{"compound": "RbKO", "space_group": "P-43m", "method": "r²SCAN", "V/N [Å³ per atom]": 23.6}
{"compound": "CoRhP (cobalt rhodium phosphide)", "space_group": "P4/nmm, no. 129", "method": "r²SCAN", "V/N [Å³ per atom]": 12.6}
{"compound": "CuMn2F6 (copper manganese fluoride)", "space_group": "C2/m, no. 12", "method": "r2SCAN+U", "V/N [Å³ per atom]": 12.2}
{"compound": "SrLaTiO4", "space_group": "I4mm", "method": "r²SCAN", "V/N [Å³ per atom]": 13.8}
{"compound": "Ca2Co2SiC", "space_group": "Immm", "method": "r²SCAN", "V/N [Å³ per atom]": 16.9}
{"compound": "Li4SnS4 (lithium tin sulfide)", "space_group": "Fmm2, no. 42", "method": "GGA-PBEsol", "V/N [Å³ per atom]": 19.5}
{"compound": "LiFe(AsO4)Cl", "space_group": "P21/m", "method": "r2SCAN+U", "V/N [Å³ per atom]": 13.5}
{"compound": "Cs2Hg3Te4", "space_group": "Ibam", "method": "r2SCAN+rVV10", "V/N [Å³ per atom]": 38.1}
{"compound": "Hg6Si2O7", "space_group": "C2/m, no. 12", "method": "GGA-PBE", "V/N [Å³ per atom]": 18.3, "lab value": "volume = 16.74 Å³/atom (diffraction)"}
{"compound": "Te2SO7", "space_group": "Pmn21", "method": "r2SCAN+rVV10", "V/N [Å³ per atom]": 14.2, "lab value": "volume = 14.33 Å³/atom (diffraction)"}
{"compound": "Rb2SnSb2Se6", "space_group": "P-3", "method": "r2SCAN+rVV10", "V/N [Å³ per atom]": 31.9}
{"compound": "Mn-Co-Pt compound Mn2CoPt4", "space_group": "P2/m, no. 10", "method": "r²SCAN", "V/N [Å³ per atom]": 14.4}
{"compound": "Mn-Co-Ga compound MnCoGa2", "space_group": "I4/mmm, no. 139", "method": "GGA-PBE", "V/N [Å³ per atom]": 12.9, "lab value": "MnCoGa2 (Fm-3m): volume = 12.47 Å³/atom (diffraction)"}
{"compound": "Na2SO4", "space_group": "Cmcm", "method": "GGA-PBE", "V/N [Å³ per atom]": 13.1, "lab value": "volume = 12.57 Å³/atom (diffraction)"}
{"compound": "RbMnReCl7 (rubidium manganese rhenium chloride)", "space_group": "P3m1, no. 156", "method": "r2SCAN+U", "V/N [Å³ per atom]": 27.1}
{"compound": "CeNb3O9 (cerium niobium oxide)", "space_group": "Cmmm, no. 65", "method": "r²SCAN", "V/N [Å³ per atom]": 13.9}
{"compound": "Pb2CuNbO5 (lead copper niobium oxide)", "space_group": "Cmm2, no. 35", "method": "r²SCAN", "V/N [Å³ per atom]": 15.7}
{"compound": "BeH3BO4", "space_group": "P1", "method": "r2SCAN+rVV10", "V/N [Å³ per atom]": 6.5}
{"compound": "Rb2Cu3GaTe4", "space_group": "C222", "method": "HSEsol", "V/N [Å³ per atom]": 27.3}
{"compound": "CdMn2Te4 (cadmium manganese telluride)", "space_group": "Fd-3m, no. 227", "method": "r²SCAN", "V/N [Å³ per atom]": 29.4}
{"compound": "La2LuNiO6 (lanthanum lutetium nickel oxide)", "space_group": "P2_1/c, no. 14", "method": "r²SCAN", "V/N [Å³ per atom]": 13.0}
{"compound": "HgAl2Te4", "space_group": "C2/m", "method": "r²SCAN", "V/N [Å³ per atom]": 33.9}
{"compound": "Y2MnInO6 (yttrium manganese indium oxide)", "space_group": "Pmc2_1, no. 26", "method": "r2SCAN+U", "V/N [Å³ per atom]": 13.3}
{"compound": "Tl2HfS3 (thallium hafnium sulfide)", "space_group": "P2_1/m, no. 11", "method": "r2SCAN+rVV10", "V/N [Å³ per atom]": 25.1}
{"compound": "MnO", "space_group": "P-6m2", "method": "r2SCAN+U", "V/N [Å³ per atom]": 11.0, "lab value": "MnO (Fm-3m): volume = 10.97 Å³/atom (diffraction)"}
{"compound": "K2Pd3S4 (potassium palladium sulfide)", "space_group": "Fmmm, no. 69", "method": "r2SCAN+rVV10", "V/N [Å³ per atom]": 22.8}
{"compound": "CsInSn2Te6 (cesium indium tin telluride)", "space_group": "P1, no. 1", "method": "r2SCAN+rVV10", "V/N [Å³ per atom]": 39.3}
{"compound": "WO2Cl2", "space_group": "Fmm2, no. 42", "method": "GGA-PBE", "V/N [Å³ per atom]": 23.9}
{"compound": "EuOs2P2 (europium osmium phosphide)", "space_group": "I4/mmm, no. 139", "method": "r²SCAN", "V/N [Å³ per atom]": 17.6}
{"compound": "K2CuMnBr6 (potassium copper manganese bromide)", "space_group": "P4/mbm, no. 127", "method": "r2SCAN+U+rVV10", "V/N [Å³ per atom]": 27.3}
{"compound": "Na2CuNiF6 (sodium copper nickel fluoride)", "space_group": "P2_1/c, no. 14", "method": "r2SCAN+U", "V/N [Å³ per atom]": 11.4}
{"compound": "K2RhTe2 (potassium rhodium telluride)", "space_group": "Immm, no. 71", "method": "r²SCAN", "V/N [Å³ per atom]": 32.6}